Simulation summary

Task: estimate the HSE06@PBE result for tetragonal ZrMoO5 (space group #107) (at a pressure of 4 GPa).
Answer: calculated smallest direct gap 2.727 eV

Task: estimate the mBJ result for rhombohedral ordered Mg0.2Zn0.8O (space group #160) (ε_biax = -1.5% in the (0001) plane).
Answer: calculated smallest direct gap 2.705 eV
In the lab, Mg0.2Zn0.8O (alloy, Fm-3m) shows a smallest direct gap of 4.73 eV (film, abstract says band gap).

Q: What does rSCAN give for cubic LiPd2Pb (space group #225)?
A: The density of states within about 0.2 eV of the Fermi level is 0.403 states/eV per atom and the mean Fermi velocity is 8.425 10⁵ m/s.

Task: estimate the PBEsol result for chalcopyrite ZnSiP2 (space group #122) (lattice parameters set to ZnGeP2 values) (remark: without LO-TO splitting).
Answer: highest zone-center phonon 452 cm-1
Experiment gives unstrained ZnSiP2 (I-42d) a highest zone-centre phonon of 494 cm⁻¹ (optical phonon spectroscopy).

Q: What does PBEsol give for monoclinic CdZn3S3Se (space group #6)?
A: The electron effective mass is 0.14 m_e.

Task: estimate the PBE result for trigonal MoSi3C4 (space group #156).
Answer: density of states within about 0.2 eV of the Fermi level 0.174 states/eV per atom

Task: estimate the SevenNet-l3i5 (machine-learned potential) result for trigonal Ag5CuSn6 (space group #164).
Answer: lowest optical phonon at the zone centre (negative if imaginary) 31.33 cm⁻¹

Task: estimate the GW (G0W0 from PBE) result for rutile SnO2 (space group #136).
Answer: calculated band gap 2.1 eV
In experiments on it, the band gap is 3.6 eV (n-type).

Task: estimate the SCAN result for ZrMoTe4 (space group P-6m2).
Answer: density of states within about 0.2 eV of the Fermi level 0.230 states/eV per atom

Q: What does LDA give for GeOS (space group P4/nmm)?
A: The volume is 13 Å³/atom.

Task: estimate the GW (G0W0 from PBEsol) result for orthorhombic ordered GeSe0.5Te0.5 (space group #31) (shear strain of +2.25% between the [001] and [010] directions).
Answer: calculated band gap 0.6 eV

Task: estimate the PBEsol result for trigonal ordered MgS0.5Se0.5 (space group #156) (uniaxial ε_[0001] = +2%, ε⊥ = 0).
Answer: lowest optical phonon at the zone centre (negative if imaginary) 70.05 cm⁻¹ and mean electronic relative permittivity 4.431

Q: What does PBEsol give for zircon-type LuPO4 (space group #141) (at a pressure of 15 GPa)?
A: The change in volume is -7.553 %.

Q: What does r2SCAN+SOC give for cubic LiZnAuSn (space group #216) (at a pressure of 1.5 GPa)?
A: The density of states within about 0.2 eV of the Fermi level is 0.213 states/eV per atom and the mean Fermi velocity is 10.55 10⁵ m/s.

Task: estimate the PBE result for monoclinic Hf3Zr3N4O6 (space group #8) (ε_[010] = +3%, uniaxial) (remark: doubtful).
Answer: hole mass (harmonic mean over directions) 3.166 m_e

Task: estimate the PBE result for rhombohedral Zr2Si3C2Ge3 (space group #160).
Answer: volume 18 Å³/atom

Q: What does PBEsol give for a two-dimensional structure of Hg2Ga2SSe3 (lattice parameters set to In2Ga2SSe3 values)?
A: The density of states within about 0.2 eV of the Fermi level is 0.574 states/eV per atom.

Task: estimate the PBEsol result for orthorhombic ordered Hf0.25Zr0.75Si (space group #47).
Answer: volume 17 Å³/atom

Q: What does PBEsol+D3 give for rhombohedral ordered Cd0.5Zn0.5Se (space group #160) (remark: without LO-TO splitting)?
A: The highest zone-center phonon is 231 cm-1.

Task: estimate the r2SCAN result for Ca (space group Im-3m).
Answer: density of states within about 0.2 eV of the Fermi level 1.446 states/eV per atom and mean Fermi velocity 4.233 10⁵ m/s

Task: estimate the MACE-MPA-0 (machine-learned potential) result for tetragonal IrCo2 (space group #140).
Answer: formation energy 0.4 eV/atom

Q: What does PBEsol give for monoclinic CoTa2O6 (space group #12) ((001) plane strained biaxially by -2.4%, remaining dimensions unchanged)?
A: The mean distance to the nearest neighbour is 1.870 Å, the shortest distance from Ta to its first shell of neighbours is 1.826 Å and the longest distance from Ta to its first shell of neighbours is 2.284 Å.

Task: estimate the PET-MAD-S 1.6 (machine-learned potential) result for PbZnSSe (space group Pmm2).
Answer: volume 26 Å³/atom

Q: What does PBE give for tetragonal BaMgF4 (space group #123)?
A: The volume is 15 Å³/atom.
As measured, BaMgF4 (Cmc21) has a volume of 14.44 Å³/atom (100 K, diffraction).